| crystal | symmetry | system | theory | remark | result | measured |
|---|---|---|---|---|---|---|
| AsI3 (arsenic triiodide) | #148 | pressurized to 1 GPa | rev-vdW-DF2 | - | CBM effective mass 0.39 m_e | - |
| HfMo2C2Si | #156 | - | MACE-MPA-0 (machine-learned potential) | - | minimum optical phonon frequency ω_min at the Γ point (imaginary modes negative) 99.12 1/cm | - |
| PdPtS2 | #164 | - | SevenNet-0 (machine-learned potential) | without LO-TO splitting | highest phonon wavenumber at q = 0 (without LO–TO splitting) 255 1/cm | - |
| fluorite-type cobalt disilicide | #225 | +3% axial strain in the [110] direction | GFN1-xTB (tight binding) | - | average volume per atom 13.8 Å³/atom | unstrained CoSi2 (Fm-3m): volume = 12.87 Å³/atom (diffraction) |
| ordered Cd0.5Zn0.5Cl2 | #82 | -1% (100) biaxial strain | DFT (PBEsol) | - | CBM effective mass 0.45 m_e | - |
| ZrO2 | P42/nmc | +1.6% uniaxial strain along [100], other dimensions held | rigid-ion Morse (force field) | doubtful | strain energy per atom 4.262 meV atom⁻¹; σ (uniaxial, tension positive) 7.609 GPa | - |
| stannite-type Cu2FeGeSe4 | - | lattice parameters set to Cu2FeSnSe4 values | DFT-LDA | - | electronic DOS in a window of about ±0.4 eV centered on the Fermi energy 0.471 states/eV per atom; largest on-site spin moment 3.088 μB | - |
| KYS2 | #166 | - | DFT (PBE) | - | CBM effective mass 0.59 m_e | - |